How well do first-principles methods describe EuPSe3 (P21/c)?

Volume
- calculated, r2SCAN meta-GGA: 26.53 Å³/atom
- calculated, DFT (PBE): 26.77 Å³/atom
- calculated, r2SCAN+rVV10: 25.76 Å³/atom
- lab: 26.50 Å³/atom (diffraction)